First-principles data

Formula & Symmetry & System & Functional & Remark & Result & expt. \\
\hline
monoclinic CdSiO$_3$ & P2$_1$/c, no. 14 & +1% [010] uniaxial strain & HSEsol & - & computed E$_g$ (direct) 4.341 eV & unstrained CdSiO3 (P21/c): band gap 5.1 eV (powder, 10 K, synchrotron UV-VUV luminescence excitation edge) \\
orthorhombic WIr intermetallic & Cmmm, no. 65 & strained +1.5% in shear between [001] and [100] & LDA & - & density of states within about 0.2 eV of the Fermi energy 0.734 states/eV per atom; mean Fermi speed 4.119 10⁵ m/s & - \\
monoclinic Ag$_2$HgPbS$_2$Te$_2$ & C2, no. 5 & - & PET-MAD-S 1.6 (machine-learned potential) & without LO-TO splitting & highest-frequency Γ mode without LO–TO splitting 262 1/cm & - \\
monoclinic AsOF & Cc, no. 9 & P = 8 GPa & rVV10 & - & computed band gap 3.66 eV & - \\
tetragonal plutonium nickel silicide PuNi$_2$Si$_2$ & I4/mmm, no. 139 & - & LDA & - & E$_{form}$ -0.75 eV per atom & - \\
monoclinic C$_3$H$_9$ClSi & P2$_1$/m, no. 11 & - & rVV10 & - & computed E$_g$ (direct) 5.614 eV & - \\
rhombohedral TiMoCN & R3m, no. 160 & - & LAK & doubtful: it includes the strain energy of another functional's geometry & E$_{form}$ -0.77 eV per atom & - \\
tetragonal CoPt$_5$ intermetallic & P4/mmm, no. 123 & - & MACE-MPA-0 (machine-learned potential) & - & G$_H$ 72.15 GPa; Hill Young's modulus E$_H$ 197.8 GPa; C$_{11}$ 401.1 GPa; C$_{12}$ 160.4 GPa; C$_{13}$ 216.2 GPa; C$_{33}$ 316.0 GPa & - \\
Au3Pd & I4/mmm & - & r²SCAN & - & compression modulus 161 GPa & - \\
tetragonal CoPt$_2$Cu intermetallic & P4/mmm, no. 123 & - & PBEsol & - & C$_{12}$ 122.1 GPa; C$_{13}$ 190.7 GPa; C$_{33}$ 301.6 GPa; C$_{44}$ 125.5 GPa; highest spin magnetic moment among all atomic sites 1.928 μB; Poisson's ratio (Hill) 0.312 & - \\
triclinic zirconium tin platinum selenide ZrSnPt$_2$Se$_8$ & P1, no. 1 & +2% (001) biaxial strain, out-of-plane dimension fixed & r²SCANh & - & computed band gap 1.19 eV & - \\
monoclinic copper bismuth oxide CuBiO$_2$ & P2$_1$/m, no. 11 & (001) biaxial strain, ε = -0.75% & PET-OMAD-S (machine-learned potential) & - & ΔE vs. the undeformed cell 0.516 meV atom⁻¹; mean biaxial stress (tension positive) -0.662 GPa & - \\
monoclinic calcium gallium oxide CaGa$_4$O$_7$ & C2/c, no. 15 & +1% [010] uniaxial strain & EV93 & - & computed band gap 3.15 eV & - \\
Ti2CuAl & P21/m & +1.2% uniaxial strain along [100] & EAM (force field) & doubtful: it relaxed to a cell whose proportions differ from the given one's by over 8% & V/N 16.1 A^3/atom & - \\
monoclinic Hf$_2$PtSe$_4$Te$_2$ & Cm, no. 8 & - & r²SCAN+rVV10 & - & CBM effective mass 0.82 m0 & - \\
hexagonal U$_3$RuRh$_2$Sn$_3$ intermetallic & P-6, no. 174 & (0001) biaxial strain, ε = +0.5% & MACE-MPA-0 (machine-learned potential) & - & ΔE vs. the undeformed cell 0.453 meV atom⁻¹; mean biaxial stress (tension positive) 0.680 GPa & - \\